Benchmark for Ca2IrO4 (P-62m)

Volume: calculated: DFT-r2SCAN 12 Å³/atom | lab: 11.70 Å³/atom (diffraction)